When NaMnF5 (P21, no. 4) is calculated with r2SCAN+U, the E_f is -2.71 eV per atom.
When Ba2IrSi5 (Amm2, no. 38) is calculated with PBE, the mass density is 5.81 g/cc, the energy relative to competing phases is 34 meV/atom, the E_coh is 4.70 eV per atom and the DOS at EF is 0.44 per eV per atom.
We ran GW (G₀W₀@r2SCAN) on BaCaSn (Pnma, no. 62) (start: r²SCAN) and found that its calculated VBM–CBM gap is 0.75 eV.
We ran DD-r2SCANH with spin-orbit coupling on TlCaZrF7 (Cmcm) and found that its smallest vertical gap relative to the band gap Eg, both from DD-r2SCANH is 0.06 eV.
When MnCrGeO6 (Pnc2, no. 30) is calculated with r2SCAN+U, the V/N is 9.2 Å³/atom.
When Y2Ni2Ir2P3 (I-4m2, no. 119) is calculated with r2SCAN, the shear modulus is 86 GPa and the Young's modulus (Y) is 221 GPa.
We ran r2SCAN+rVV10 on K6MnTe4 (P63mc, no. 186) and found that its mass density is 3.11 g/cc, its energy relative to competing phases is -14 meV/atom and its E_coh is 2.89 eV per atom.
We ran r2SCAN+U+rVV10 on KMnCl3 (P63/mmc, no. 194) and found that its net magnetization is 0.00 μB per atom.
When full-Heusler ScPd2Pb is calculated with r2SCAN, the mass density is 10.56 g/cc, the energy relative to competing phases is 9 meV/atom, the E_coh is 4.46 eV per atom and the DOS at EF is 0.44 per eV per atom.
When MnFeSi (Pnma, no. 62) is calculated with r2SCAN, the mass density is 6.28 g/cc, the energy relative to competing phases is -25 meV/atom, the E_coh is 4.54 eV per atom and the DOS at EF is 0.29 per eV per atom.
When RbV2HTe2 (P4/mmm, no. 123) is calculated with r2SCAN+rVV10, the maximum local moment m_max is 1.83 μB, the μ_0M_s is 0.00 T and the lowest energy among non-FM spin configurations, referenced to FM is -321.7 meV per magnetic atom.
When BiF5 (I4/m, no. 87) is calculated with r2SCAN, the calculated Eg (direct) is 3.13 eV.
We ran r2SCAN on Sr2BiScO6 (P21/c, no. 14) and found that its calculated VBM–CBM gap is 2.66 eV.
We ran RPBE against the same mixture on LiAl(CO3)2 (R-3, no. 148) (compare: mixture) and found that its ΔE_RPBE vs. competing-phase mixture is 67 meV/atom.
When Li2Cu2HfS4 (P222, no. 16) is calculated with PBE, the V/N is 19.9 Å³/atom.
When Sc2CO (R-3m, no. 166) is calculated with r2SCAN+rVV10, the calculated VBM–CBM gap is 0.00 eV.
When SrBe2(PO4)2 (P321) is calculated with HSE06, the calculated Eg (direct) is 7.90 eV.
We ran PBE on ScO (Fm-3m, no. 225) and found that its net magnetization is 0.00 μB per atom.
When inverse spinel FeGa2O4 (Imma, no. 74) is calculated with r2SCAN+U, the net magnetization is 0.00 μB per atom.
We ran PBE on ZrOsSi (P-62m, no. 189) and found that its mass density is 10.64 g/cc, its energy relative to competing phases is 11 meV/atom, its E_coh is 7.23 eV per atom and its DOS at EF is 0.48 per eV per atom.
When Li3MnF5 (Cc, no. 9) is calculated with PBE, the maximum local moment m_max is 4.06 μB, the μ_0M_s is 0.00 T and the lowest energy among non-FM spin configurations, referenced to FM is -3 meV per magnetic atom.
We ran PBE on Mn2OS (P-4m2, no. 115) and found that its E_f is -1.01 eV per atom.
We ran r2SCAN on Eu2Sc2O5 (Ima2, no. 46) and found that its calculated Eg (direct) is 0.35 eV.
When RbCrF4 (P4/mbm, no. 127) is calculated with r2SCAN+U, the maximum local moment m_max is 2.37 μB, the μ_0M_s is 0.00 T and the lowest energy among non-FM spin configurations, referenced to FM is -9 meV per magnetic atom.
We ran r2SCAN+U on MnFeF5 (C2/c, no. 15) and found that its degree of spin polarisation of a current flowing in the best direction is 0.0 %, its maximum altermagnetic splitting ΔE_max is 0.00 eV, its average AM spin splitting is 0.000 eV and its stabilization energy of the best altermagnetic state over the best non-altermagnetic state is -1.4 meV per magnetic atom.
When MnFeCoPt (F-43m, no. 216) (double counting: fixed, kelvin: 600) is calculated with PBEsol+DMFT at 600 K with a fixed double counting, paramagnetic, the paramagnetic DMFT band gap is 0.0 eV, the maximum persistent local moment μ_loc (one Cartesian component, paramagnetic DMFT) is 3.7 μB and the largest equal-time local moment ⟨m_z²⟩^(1/2) from dynamical mean-field theory (DMFT) is 3.88 μB.
When NiMnF6 (R-3, no. 148) is calculated with PBE+U, the V/N is 12.6 Å³/atom.
When PdTa2Se6 (C2/m, no. 12) is calculated with PBE, the E_f is -0.70 eV per atom.
We ran r2SCAN on Fe5InO9 (P321, no. 150) and found that its net magnetization is 0.00 μB per atom.
We ran PBE on antiperovskite Sc3AlC and found that its shear modulus is 83 GPa and its Young's modulus (Y) is 196 GPa.
We ran PBE on NdTeCl (P4/nmm, no. 129) (remark: 4f moments left out) and found that its net magnetization is 0.00 μB per atom.
When Cd2P2O7 (C2/m, no. 12) is calculated with a Pourbaix diagram (r2SCAN, with tabulated energies of ions and oxides), the maximum fraction of atoms other than O and H dissolved or released as gas at pH 5 to 9 and 0.6 to 1 V is 100 %, the V(O-containing solid products)/V(parent) at the parent's least stable point for pH = 5 to 9 and E = 0.6 to 1 V is 0.0, the maximum Pourbaix decomposition energy over pH 5 to 9 and 0.6 to 1 V is 0.09 eV per atom and the log10 of maximum solubility in mol/kg over pH 5 to 9 and 0.6 to 1 V is 0.00.